Simulation summary

| formula | symmetry | case | theory | remark | result | observed |
|---|---|---|---|---|---|---|
| TiSiN2O | P21 | - | r2SCAN meta-GGA | doubtful | direction-averaged hole mass mh (harmonic mean) 2.858 m₀ | - |
| cubic double perovskite Sr2GaSbO6 | - | biaxial ε∥ = -1%, (110) plane | DFT (PBEsol) | - | direction-averaged hole mass mh (harmonic mean) 0.954 m₀; strain energy Es 2.864 meV atom⁻¹; average in-plane stress (tensile positive) -3.444 GPa | - |
| BaPbZr2O6 | P4/mmm | - | DFT (PBE) | doubtful | direction-averaged hole mass mh (harmonic mean) 1.545 m₀ | - |
| Zr2N2O | I4/mmm | - | DFT (PBEsol) | doubtful | direction-averaged hole mass mh (harmonic mean) 0.653 m₀ | - |
| HgZn3S2Se2 | Cm | - | vdW-DF | - | direction-averaged hole mass mh (harmonic mean) 0.307 m₀ | - |
| SnCO4 | I-4 | - | r2SCAN meta-GGA | doubtful | direction-averaged hole mass mh (harmonic mean) 3.027 m₀ | - |
| SnPbBr4 | P2/m | - | r2SCAN meta-GGA | - | direction-averaged hole mass mh (harmonic mean) 0.985 m₀ | - |
| ordered AlAs0.25Sb0.75 | I-42m | - | PBE+D3(BJ) | - | direction-averaged hole mass mh (harmonic mean) 0.189 m₀ | - |
| ScAlO3 (scandium aluminate) | R3 | R3 ordered phase, 50% dissimilar pairs | PBE+D2 | doubtful | direction-averaged hole mass mh (harmonic mean) 1.478 m₀ | - |
| ZrSnSSe3 | P3m1 | -1.2% biaxial strain in the (0001) plane | r2SCAN+rVV10 | - | direction-averaged hole mass mh (harmonic mean) 0.511 m₀; strain energy Es 3.301 meV atom⁻¹; average in-plane stress (tensile positive) -1.789 GPa | - |
| MgCd2ZnO4 | Pm | - | SCAN | - | direction-averaged hole mass mh (harmonic mean) 0.564 m₀ | - |
| BaSrZr2O6 | P4/mmm | - | DFT (PBEsol) | doubtful | direction-averaged hole mass mh (harmonic mean) 1.197 m₀ | - |
| cubic PbTiO3 | Pm-3m | - | DFT (PBE) | - | direction-averaged hole mass mh (harmonic mean) 0.443 m₀ | - |
| GeSiO4 | F-43m | - | r2SCAN meta-GGA | doubtful | direction-averaged hole mass mh (harmonic mean) 1.729 m₀ | - |
| Mg3Ti2O7 | Cmc21 | biaxial ε∥ = +2.4%, (001) plane | DFT (PBE) | - | direction-averaged hole mass mh (harmonic mean) 1.096 m₀ | - |
| TlHClF | Ima2 | - | DFT-LDA | - | direction-averaged hole mass mh (harmonic mean) 0.946 m₀ | - |
| ordered MgS0.5Te0.5 | R3m | - | PBE+D3 | doubtful | direction-averaged hole mass mh (harmonic mean) 0.439 m₀ | - |
| Na2SeO3 (sodium selenite) | P321 | biaxial ε∥ = +2.25%, (0001) plane | DFT-LDA | - | direction-averaged hole mass mh (harmonic mean) 6.972 m₀ | - |
| zinc-blende beryllium sulfide | - | - | DFT-LDA | - | direction-averaged hole mass mh (harmonic mean) 0.452 m₀ | - |
| Na3SbS4 (sodium thioantimonate) | I-43m | under 2 GPa pressure | GLLB-SC | - | direction-averaged hole mass mh (harmonic mean) 1.000 m₀ | - |
| Sb2S3 (antimony sulfide) | R-3m | - | PBE+D3(BJ) | doubtful: the gap is so narrow that the bands may be inverted | direction-averaged hole mass mh (harmonic mean) 0.277 m₀ | - |
| Mg4SSeTe2 | Imm2 | - | DFT (PBE) | doubtful | direction-averaged hole mass mh (harmonic mean) 0.579 m₀ | - |
| cubic gallium arsenide | - | - | MS2 | - | direction-averaged hole mass mh (harmonic mean) 0.112 m₀ | hole mass = 0.5 m_e (298 K) |
| BaSrZrTiO6 | Pmm2 | +4.5% (001) biaxial strain, out-of-plane dimension fixed | r2SCAN meta-GGA | doubtful | direction-averaged hole mass mh (harmonic mean) 1.636 m₀ | - |
| BaCl2 (barium chloride) | Pnma | - | DFT-LDA | doubtful | direction-averaged hole mass mh (harmonic mean) 1.070 m₀ | - |
| ordered In0.5Sc0.5N | P3m1 | - | DFT (PBE) | doubtful | direction-averaged hole mass mh (harmonic mean) 0.548 m₀ | - |
| CsAlH4 | Pnma | - | DFT-LDA | doubtful | direction-averaged hole mass mh (harmonic mean) 2.857 m₀ | - |
| Sc2H3Br3 | R32 | - | vdW-DF-cx | - | direction-averaged hole mass mh (harmonic mean) 0.520 m₀ | - |
| ordered Mg0.2Zn0.8S | R3m | biaxial ε∥ = +3%, (0001) plane | DFT-LDA | - | direction-averaged hole mass mh (harmonic mean) 0.463 m₀; strain energy Es 15.47 meV atom⁻¹; average in-plane stress (tensile positive) 4.302 GPa | - |
| LaLuAl2O6 | I-42m | biaxial ε∥ = +1%, (001) plane | r2SCAN meta-GGA | - | direction-averaged hole mass mh (harmonic mean) 1.214 m₀; strain energy Es 2.177 meV atom⁻¹; average in-plane stress (tensile positive) 3.287 GPa | - |
| 2H-tungsten diselenide | - | - | GFN1-xTB (tight binding) | - | direction-averaged hole mass mh (harmonic mean) 0.770 m₀; G_VRH 40.08 GPa; Hill-averaged Young's modulus 96.75 GPa; elastic tensor component C11 183.2 GPa; elastic tensor component C12 24.09 GPa | WSe2 (1H monolayer, P63/mmc): hole mass = 0.4 m_e (monolayer, doped, scanning SET compressibility); WSe2 (P63/mmc): Young's modulus = 258.6 GPa (monolayer) |
| MgCd2Se3 | P21 | uniaxially strained by -0.5% along [010] | DFT (PBEsol) | doubtful: it relaxed to a cell whose proportions differ from the given one's by over 8% | direction-averaged hole mass mh (harmonic mean) 0.325 m₀; strain energy Es 0.085 meV atom⁻¹; applied uniaxial stress (σ > 0 for tension) -0.200 GPa | - |